1. SrCa2P2 [P-3m1]: PBE0 largest normal-mode wavenumber at the simulation cell's Brillouin-zone center 273.2 cm^-1
2. AuNiRh₄ [P4/mmm, no. 123]: GGA-PBEsol theoretical density 13.56 g cm⁻³, mean nearest-neighbour distance 2.606 angstrom, a-axis length 2.698 angstrom, lattice parameter c 11.22 angstrom, average Rh-site bond length (12 nearest neighbors) 2.675 angstrom
3. Zr2Pt2GaAs [I-42d]: r²SCAN theoretical density 10.07 g cm⁻³, mean nearest-neighbour distance 2.657 angstrom, a-axis length 6.172 angstrom, lattice parameter c 12.42 angstrom, average As-site bond length (4 nearest neighbors) 2.680 angstrom
4. SnCuNi₂ [I4/mmm, no. 139], (001) in-plane biaxial strain of +2%: LDA+SOC DOS near EF (about ±0.2 eV) 0.605 states/eV per atom, mean Fermi speed 5.158 10⁵ m/s
5. YLuO₃ [P2₁/m, no. 11]: LDA computed band gap 2.23 eV
6. ordered Cd₀.₂₅Hg₀.₂₅Zn₀.₅Se [P-42m, no. 111], under +4.5% shear between [110] and [001]: MS-B86bl total energy per atom referenced to zero strain 4.107 meV/atom, σ_shear 1.277 GPa
7. TaNbCo2Si2 [P-4m2], +1.5% biaxial strain in the (001) plane, other dimensions held: GGA-PBEsol (remark: doubtful) average electronic part of the relative permittivity 21.24, direction-averaged n(0) 4.608
8. BiSb3O8 [C2]: r²SCAN+D3(BJ)-ATM average electronic part of the relative permittivity 4.889, direction-averaged n(0) 2.211
9. BiIn₂SbTe₄ [P2/m, no. 10]: PET-OMAD-S (machine-learned potential) softest optical mode frequency at q = 0 (negative if unstable) 37.29 cm^-1
10. NaBO₂ [Cmc2₁, no. 36], under uniaxial strain of +3% in the [010] direction, other dimensions fixed: HSE mean nearest-neighbour distance 1.586 angstrom, minimum first-shell coordination distance d_min of Na 2.291 angstrom, maximum first-shell Na–neighbour separation r_max 2.409 angstrom
11. Au₂TlRbI₄ [I222, no. 23]: TASK (remark: doubtful) directional harmonic mean hole mass ⟨1/mh*⟩⁻¹ 1.674 m0
12. Pd₂SrP₂ [P4/mmm, no. 123]: r²SCAN average volume per atom 17.9 Å³/atom [measured: Pd2SrP2 (I4/mmm): volume = 17.48 Å³/atom (diffraction)]
13. Ir₂Nb₃Zr₃ [Pmm2, no. 25]: SevenNet-0 (machine-learned potential) bulk modulus 180 GPa
14. CuAg₂W [Pmmm, no. 47]: optB88-vdW heat of formation 0.57 eV per atom
15. ZnSnSe₂ [R3m, no. 160], under an applied pressure of 1 GPa: PET-OMat-S+D3(BJ) (machine-learned potential) average volume per atom 26.0 Å³/atom
16. BiZn₄CsAs₂ [P4/mmm, no. 123]: HISS (remark: doubtful) computed minimum direct band gap 0.352 eV